Simulation summary

crystal, symmetry, system, method, result, lab value
Ta₂ZnO₆, "R3, no. 146", -, PBEsol, bulk elastic modulus 151 GPa, -
Zr₈Ga₃Si₅Te₈, "P4̄m2, no. 115", (001) slab, r2SCAN, specific surface energy 0.06 J/m², -
PbMo3S6, P-6m2, -, r2SCAN+rVV10, calculated energy gap 0.00 eV, -
MgS, F-43m, -, r2SCANh, atomic volume 22.6 Å^3/atom, MgS (Fm-3m): volume = 17.61 Å³/atom (diffraction)
Zr3Os3BP2, P-62m, -, PBEsol, atomic volume 14.5 Å^3/atom, -
AlCsTe₂, "I4̄2d, no. 122", Be atom occupying an Al lattice site, "derived from HSE06, and from the study of a defect (r2SCAN+rVV10, against HSE06's band edges, with one trapped carrier's self-interaction removed)", ΔE between dopant acceptor level EA and nearest band edge 0.65 eV, -
Te3SO12, P21, -, r2SCAN+D4, ρ 5.27 g/cm³; E_hull (compound itself excluded from the hull) 26 meV atom⁻¹, -
BiSnIn₂, "P4mm, no. 99", (102) slab, r2SCAN+rVV10, specific surface energy 0.44 J/m², -
In₂₀Au₄CuRh₅LiNa, "Cm, no. 8", (100) slab, RPBE, hydrogen adsorption energy calculated with the RPBE functional -0.06 eV; RPBE-calculated adsorption energy E_ads for OH -0.48 eV; RPBE ΔΔE_ads (H − OH) 0.42 eV, -
Tm₇P₃S₆, "P3̄1m, no. 162", -, r2SCAN, formation energy -2.19 eV/atom, -
AlBe₂Os₂Si, "C2, no. 5", -, r2SCAN, atomic volume 11.7 Å^3/atom, -
AlCoFe₁₄, "Cmmm, no. 65", (001) slab, r2SCAN, ΔE_ads of undissociated NH₃ at the r²SCAN level -0.63 eV, -